Calculated properties

r2SCAN+rVV10 gives tetragonal Y₂Bi₄O₈Te (P4/mmm, #123) a ΔH_f of -2.11 eV atom⁻¹.

r2SCAN+rVV10 predicts that rhombohedral Th₄Ge₃Bi (R3̄m, #166) has a ΔH_f of -0.91 eV atom⁻¹.

r2SCAN+rVV10 predicts that NiAs-type magnesium selenide has a ΔH_f of -1.46 eV atom⁻¹. Measurements on MgSe (rocksalt, Fm-3m) find a formation enthalpy of -272.3 kJ/mol, or -1.411 eV/atom (298 K).

r2SCAN+rVV10 predicts that Li4Cd2Sn2SeS7 (P1) has a ΔH_f of -0.96 eV atom⁻¹.

r2SCAN+rVV10 predicts that orthorhombic RbAg₂I₃ (Pnma, #62) has a ΔH_f of -0.75 eV atom⁻¹.

DFT (r2SCAN) gives Lu2Cu3O7 (Pnnm) a ΔH_f of -1.97 eV atom⁻¹.

DFT (r2SCAN) gives orthorhombic GdLu₂H₃O₃ (Imm2, #44) a ΔH_f of -2.44 eV atom⁻¹.

DFT (r2SCAN) gives monoclinic GdAg₄Ir₃(SO₄)₈ (C2/m, #12) a ΔH_f of -1.27 eV atom⁻¹.

r2SCAN+U+rVV10 gives Ni2TiRe2TeO14 (R3) a ΔH_f of -1.74 eV atom⁻¹.

r2SCAN+rVV10 gives tetragonal bismuth oxyselenide (I4/mmm, #139) a ΔH_f of -1.11 eV atom⁻¹. When Bi2O2Se (I4/mmm) is measured, the formation enthalpy is -437.7 kJ/mol (298 K, temperature dependence of measured decomposition pressure).

DFT (r2SCAN) predicts that Nb9Ni11Sn11 (C2) has a ΔH_f of -0.29 eV atom⁻¹.

DFT (r2SCAN) predicts that trigonal OsBeSi (P3₁12, #151) has a ΔH_f of -0.50 eV atom⁻¹.

r2SCAN+U gives alpha-MnMoO4 (C2/m) a ΔH_f of -2.05 eV atom⁻¹. Measurements on it find a formation enthalpy of -284.8 kcal/mol (298 K, solution calorimetry).

DFT (r2SCAN) gives orthorhombic Cr₂MnC₂ (Cmcm, #63) a ΔH_f of 0.04 eV atom⁻¹.

DFT (r2SCAN) predicts that Tl2Sc5N4 (P-3m1) has a ΔH_f of -1.60 eV atom⁻¹.

DFT (r2SCAN) predicts that trigonal Ra₂Zr₆N₉ (P3̄1m, #162) has a ΔH_f of -1.62 eV atom⁻¹.

DFT (r2SCAN) predicts that trigonal Zr₁₃Hg₆N₈ (P3̄m1, #164) has a ΔH_f of -1.26 eV atom⁻¹.

r2SCAN+rVV10 predicts that trigonal Mg₄HfTe₆ (P3̄1m, #162) has a ΔH_f of -0.94 eV atom⁻¹.

DFT (r2SCAN) gives tetragonal RbNi₁₄Cu₇Zn₅Te₂ (P4mm, #99) a ΔH_f of -0.12 eV atom⁻¹.

DFT (r2SCAN) gives BaSe3 (P-421m) a ΔH_f of -1.24 eV atom⁻¹.

DFT (r2SCAN) predicts that orthorhombic Ca₂Cu₃Be₄Al₃ (Cmmm, #65) has a ΔH_f of -0.14 eV atom⁻¹.

DFT (r2SCAN) predicts that monoclinic GaNb₃O₉ (Pc, #7) has a ΔH_f of -2.66 eV atom⁻¹.

DFT-LDA predicts that orthorhombic Ru₃Sn (Cmcm, #63) has a ΔH_f of 0.12 eV atom⁻¹.

r2SCAN+rVV10 predicts that CaFe4(AsO4)2(SO4)4 (P1) has a ΔH_f of -1.65 eV atom⁻¹.

DFT (r2SCAN) gives LiCa3YMg3SeS7 (Cm) a ΔH_f of -2.04 eV atom⁻¹.

DFT (r2SCAN) predicts that monoclinic MgScHf₃TiTa₂N₁₀ (Cm, #8) has a ΔH_f of -1.65 eV atom⁻¹.

DFT (r2SCAN) gives monoclinic Li₂₅Zr₁₂CN₂₃ (Cm, #8) a ΔH_f of -1.23 eV atom⁻¹.

r2SCAN0 gives trigonal Ba₂₄HgHf₅O₃₆ (P3̄, #147) a ΔH_f of -2.96 eV atom⁻¹.

HSEsol predicts that monoclinic LiP₃H₂ (Cc, #9) has a ΔH_f of -0.22 eV atom⁻¹.

r2SCAN+rVV10 predicts that rhombohedral Ge₅O(AsO₄)₆ (R3̄c, #167) has a ΔH_f of -1.50 eV atom⁻¹.

HSE06+D3 predicts that tetragonal CsBaSb (P4/nmm, #129) has a ΔH_f of -0.90 eV atom⁻¹.

DFT (r2SCAN) gives orthorhombic AlB₄C₆N₂ (Amm2, #38) a ΔH_f of -0.30 eV atom⁻¹.